First-principles data

Sn2Cu [Fm-3m] was studied in PBE+D3(BJ), where its lowest optical phonon at the zone centre (negative if imaginary) equals 118.3 cm⁻¹.

FeSbAs [Pmn21] (-1% isotropic strain within the (001) plane) was studied in PET-OMAD-S (machine-learned potential), where its energy relative to the unstrained cell equals 3.151 meV/atom and its mean in-plane stress, positive in tension equals -3.006 GPa.

the tungsten molybdenum telluride WMo3Te8 [Pmm2] was studied in rVV10, where its volume equals 26.6 Å³/atom.

Within PBEsol, ScLuAl2S6 [P21/c] is found to have a volume of 19.6 Å³/atom.

fcc Au was studied in revPBE, where its volume equals 18.3 Å³/atom. When it is measured, the volume is 16.96 Å³/atom (diffraction).

Within PET-OMAD-S+D3(BJ) (machine-learned potential), Ca2Cl3Br [P-6m2] (remark: without LO-TO splitting) is found to have a top optical phonon of 307 cm-1.

Within PBEsol, the Al-In-Mn-Ni compound AlInMnNi [P4/mmm] is found to have a density of states within about 0.2 eV of the Fermi level of 0.541 states/eV per atom, a spin polarisation near the Fermi level of -5.45 % and a largest spin moment on one atom of 2.411 μB.

Within PBEsol, the potassium niobium oxide KNbO3 [C2/m] is found to have a shortest distance from Nb to another atom of 1.958 Å.

the zirconium telluride ZrTe5 [Cmcm] (+1% axial strain in the [100] direction) was studied in PBE+D3(BJ), where its longest distance from Te to its first shell of neighbours equals 3.504 Å and its mean transverse strain equals -0.191 %.

Within r²SCAN, YSiGeNbS8 [I-4m2] (-3% biaxial strain in the (001) plane) is found to have a theoretical smallest direct gap of 1.259 eV.

zinc-blende ZnTe (-0.5% isotropic strain within the (001) plane) was studied in PET-MAD-S 1.6 (machine-learned potential), where its volume equals 28.4 Å³/atom. In experiments on unstrained ZnTe (F-43m), the volume is 28.22 Å³/atom (diffraction).

Within GW (G₀W₀@PBE), GaAlN2 [P3m1] is found to have a theoretical smallest direct gap of 3.892 eV.

the iridium tungsten oxide IrWO5 [Amm2] (-2% axial strain in the [010] direction) was studied in r²SCAN, where its density of states within about 0.2 eV of the Fermi level equals 0.236 states/eV per atom, its energy relative to the unstrained cell equals 7.163 meV/atom and its uniaxial stress, positive in tension equals -8.732 GPa.

the Ag-Cu-Al compound AgCuAl2 [R3m] was studied in r²SCAN, where its density of states within about 0.2 eV of the Fermi level equals 0.273 states/eV per atom.

GaAl2As2P [P3m1] was studied in r2SCAN+D4, where its theoretical band gap equals 1.60 eV.

BiSb3Se6 [R3m] was studied in PET-OMAD-S+D3(BJ) (machine-learned potential), where its shear modulus (Hill average) equals 22.96 GPa, its Young's modulus (Hill average) equals 59.48 GPa, its elastic constant C11 equals 82.13 GPa, its elastic constant C12 equals 28.06 GPa, its elastic constant C13 equals 37.84 GPa and its elastic constant C33 equals 64.68 GPa.